Computed values

AgAuAl (Cmcm); DFT (LDA); computed E_gap: 0.00 eV
C5H10N2Te2 (C2/c); HSE06+D3(BJ); computed E_gap: 2.15 eV
Cd1 Sn2 Te4 Zn1 (P3m1), (0001) in-plane biaxial strain of -1%; mBEEF; computed E_gap: 0.16 eV
Al2 In3 P1 Sb4 (C2), +3% biaxial (001) strain at constant perpendicular cell length; WC; computed E_gap: 0.00 eV
Na6Si2O7 (P2/c), on the lattice of Ag6Si2O7; GW (G0W0@r²SCAN); computed E_gap: 5.94 eV
Pb2SeTe (P3m1); DFT-PBEsol; computed E_gap: 0.85 eV; vs experiment: PbSe0.5Te0.5 (alloy, Fm-3m): band gap = 0.3 eV (300 K, optical gap)
ScNb2O6 (P-1); r²SCAN-L; computed E_gap: 0.00 eV
SrGe2Se3 (Immm), on the lattice of SrSn2Se3; DFT-HSE06; computed E_gap: 1.66 eV
Nb11W (Immm); DFT-HSE06; computed E_gap: 0.00 eV
Ni7 Sn1 (Fm-3m), external pressure of 1.5 GPa; DFT-r2SCAN; computed E_gap: 0.00 eV
Ca1 Co1 O8 S2 (C2/m), +0.5% uniaxial strain parallel to [100]; BEEF-vdW; computed E_gap: 0.84 eV
Mg1 Pt2 Zr1 (P4_2/mmc); DFT-r2SCAN; computed E_gap: 0.00 eV
La1 O1 Si1 (R-3m); DFT-HSE06; computed E_gap: 0.97 eV
Al5 As1 Ga1 P5 (P3m1), (0001) in-plane biaxial strain of -1.2%; sX-LDA; computed E_gap: 1.48 eV
AgCu (R-3m), +0.75% uniaxial strain along [0001]; DFT (LDA); computed E_gap: 0.00 eV
Ag4 Hg2 S3 Se1 Sn2 Te4 (Cm); DFT-HSE06; computed E_gap: 0.30 eV
Ga1 In1 S3 (P6_1), external pressure of 1.5 GPa; M08-SO; computed E_gap: 5.23 eV; vs experiment: Ga1 In1 S3 (P61) at ambient pressure: band gap = 2.73 eV (imaging spectroscopic ellipsometry)
Ag2Zn5Al (Pbam), +3% biaxial strain in the (010) plane; DFT-r2SCAN; computed E_gap: 0.00 eV
Pt1 S7 Sn3 Te1 (R3m); LC-ωPBE; computed E_gap: 5.53 eV
Ba1 Ca1 S4 Sr2 (Cmmm); MS0; computed E_gap: 2.94 eV
Al1 La2 Ni1 O6 (R-3), (0001)-layered antiferromagnetic order; DFT-HSE06; computed E_gap: 0.00 eV
Mg1 Se2 Zn1 (P1); LC-ωPBE; computed E_gap: 7.56 eV
LiGeNO (Pmmn), on the lattice of LiSnNO; PBE0-1/3; computed E_gap: 3.18 eV
C8H14O4 (P1), at 0.5 GPa; HSE06+D3(BJ); computed E_gap: 6.77 eV
cubic perovskite AlBiO3 (Pm-3m); DFT (LDA); computed E_gap: 1.33 eV
Ga2Se2S (Cm), on the lattice of Sb2Se2S; sX-LDA (remark: doubtful: a control may not isolate what it is meant to, or may not be quite as described); computed E_gap: 0.80 eV
Au1 C2 V5 (Immm); vdW-DF-cx; computed E_gap: 0.00 eV
Ag4In3Sn3 (P2/c); HISS; computed E_gap: 0.00 eV
Cs1 F1 I1 (I4/mmm); DFT-HSE06; computed E_gap: 3.05 eV
stannite Cu2CdSiTe4 (I-42m), -1.2% biaxial strain in the (110) plane; DFT-PBEsol; computed E_gap: 0.31 eV
Nb1 Re2 Te8 W1 (Pmm2); r²SCAN+rVV10; computed E_gap: 0.00 eV
C1 N2 O1 Se2 (P2_12_12_1); rev-vdW-DF2; computed E_gap: 1.03 eV